DFT results

VMg<sub>6</sub>CaO<sub>8</sub> (P4/mmm), neutral vanadium-on-Mg antisite defect (site 2 of 3), 32-site supercell by SCAN0 -> calculated largest energy gap near the Fermi level 3.673 eV, calculated HOMO-LUMO gap 3.673 eV, M<sub>tot</sub> per cell 9 Bohr magnetons, largest local magnetic moment (spin contribution) 2.660 Bohr magnetons
TiAg<sub>3</sub>F<sub>7</sub> (R3m), neutral native F interstitial (F<sub>i</sub>), 33-site supercell by RS-DDH -> calculated largest energy gap near the Fermi level 2.162 eV, M<sub>tot</sub> per cell 1 Bohr magnetons, largest local magnetic moment (spin contribution) 0.237 Bohr magnetons
Li3PS4 (Pmn21), neutral P-on-S antisite (site 1 of 3), 32-atom cell by r2SCAN -> calculated largest energy gap near the Fermi level 1.398 eV, calculated HOMO-LUMO gap 0.987 eV
Al<sub>2</sub>InSb<sub>3</sub> (Pm) by HSE06 -> calculated largest energy gap near the Fermi level 1.473 eV, calculated HOMO-LUMO gap 1.473 eV
stannite ZnCu<sub>2</sub>GeS<sub>4</sub>, Re incorporated on the Zn sublattice (Re<sub>Zn</sub>), 1/5 substitution by HSE06 (remark: doubtful: the moment doesn't fit the electron count, so bands are partly filled on this k-mesh) -> calculated largest energy gap near the Fermi level 0.562 eV, calculated HOMO-LUMO gap 0.000 eV, M<sub>tot</sub> per cell 0.750 Bohr magnetons, largest local magnetic moment (spin contribution) 0.255 Bohr magnetons [observed: undoped ZnCu2GeS4 (stannite, I-42m): band gap = 2.25 eV (300 K, direct)]
Ti<sub>2</sub>LaNaO<sub>6</sub> (R3), neutral Ti-on-La antisite defect (Ti<sub>La</sub>), 40-site supercell by PBEsol+SOC -> calculated largest energy gap near the Fermi level 2.147 eV, calculated HOMO-LUMO gap 0.336 eV
InSbSe<sub>3</sub>, neutral missing Se atom (v<sub>Se</sub>) (next to 3 In and 3 Sb) in a sheet, 20-site supercell by mBEEF -> calculated largest energy gap near the Fermi level 0.706 eV, calculated HOMO-LUMO gap 0.706 eV
PtNiLa<sub>2</sub>O<sub>6</sub> (C2/m), Cu incorporated on the Ni sublattice (Cu<sub>Ni</sub>), 1/4 substitution by r²SCANh (remark: not the ground state; doubtful) -> calculated largest energy gap near the Fermi level 1.467 eV
ordered In<sub>0.375</sub>Ga<sub>0.625</sub>N (Cm), neutral missing N atom (v<sub>N</sub>) (site 4 of 6), 32-site supercell by r²SCAN+rVV10 -> calculated largest energy gap near the Fermi level 1.918 eV, calculated HOMO-LUMO gap 0.000 eV
AgAuCl4, sheet by HISS -> calculated largest energy gap near the Fermi level 3.029 eV, calculated HOMO-LUMO gap 3.029 eV
VIn<sub>2</sub>ZnO<sub>6</sub> (P1), N incorporated on the O sublattice (N<sub>O</sub>) (site 3 of 6), 1/18 substitution by HSE06 -> calculated largest energy gap near the Fermi level 2.939 eV, calculated HOMO-LUMO gap 2.939 eV, M<sub>tot</sub> per cell 2 Bohr magnetons, largest local magnetic moment (spin contribution) 0.812 Bohr magnetons
CdMgSTe (I2<sub>1</sub>2<sub>1</sub>2<sub>1</sub>), neutral missing Mg atom (v<sub>Mg</sub>), 32-site supercell by SCAN+rVV10 -> calculated largest energy gap near the Fermi level 1.350 eV, calculated HOMO-LUMO gap 0.000 eV
rhombohedral Al<sub>4</sub>C<sub>3</sub>, S incorporated on the C sublattice (S<sub>C</sub>) (6-fold site), 1/21 substitution by TASK -> calculated largest energy gap near the Fermi level 1.499 eV, calculated HOMO-LUMO gap 0.000 eV [observed: undoped Al4C3 (R-3m): band gap = 2.3 eV (single crystal, optical absorption)]
Rb2NiCl5 (I4mm), Ba substituting for Rb, 1 in 8 by PBEsol (remark: doubtful) -> calculated largest energy gap near the Fermi level 0.261 eV
perovskite ZnGeO<sub>3</sub> (Pnma), P incorporated on the O sublattice (P<sub>O</sub>) (4-fold site), 1/24 substitution by HISS -> calculated largest energy gap near the Fermi level 2.460 eV, calculated HOMO-LUMO gap 2.460 eV, M<sub>tot</sub> per cell 1 Bohr magnetons, largest local magnetic moment (spin contribution) 0.390 Bohr magnetons
ordered In0.5Ga0.25Al0.25P (Pm, No. 6), substitutional sulfur impurity at the phosphorus site (site 3 of 8), 1 in 16 by PBEsol -> calculated largest energy gap near the Fermi level 0.757 eV, calculated HOMO-LUMO gap 0.000 eV [observed: undoped In0.5Ga0.25Al0.25P (alloy, F-43m): band gap = 2.25 eV (disordered alloy, at direct-indirect crossover composition)]